We ran r2SCAN on tetragonal Cs₂PdI₂Cl₄ (I4/mmm, tetragonal) and found that its magnetic moment is 0.00 μB per atom. We ran r2SCAN+rVV10 on hexagonal LiBeSb (P6₃mc, hexagonal) and found that its magnetic moment is 0.00 μB per atom. In the lab, PbSeO4 (P21/c) shows a band gap of 4.3 eV (powder, diffuse reflectance). When monazite-type PbSeO₄ is calculated with HSE06, the calculated band gap is 4.98 eV. We ran r2SCAN+D4 on tetragonal CuI and found that its exfoliation energy is 14.1 meV/Å². We ran G0W0@r2SCAN (with r2SCAN's spin-orbit coupling added) on tetragonal Tl₄BaCl₆ (P4/mmm, tetragonal) and found that its calculated least direct gap by G0W0 with spin-orbit coupling is 4.04 eV and its calculated excess of the least direct gap over the band gap by G0W0 with spin-orbit coupling is 0.00 eV. We ran r2SCAN on NaCuH3 (Pm-3m) and found that its energy above competing phases is 54 meV/atom and its states at Fermi level is 0.11 per eV per atom. In the lab, PbO (Pbcm) shows a density of 9.6 g/cm³ (β, orthorhombic (massicot)). We ran PBEsol on beta-PbO and found that its density is 9.56 g/cm³. When tetragonal ScZrCu₂ (P4/mmm, tetragonal) (nonmagnetic calculation) is calculated with r2SCAN, the formation energy is -0.17 eV per atom.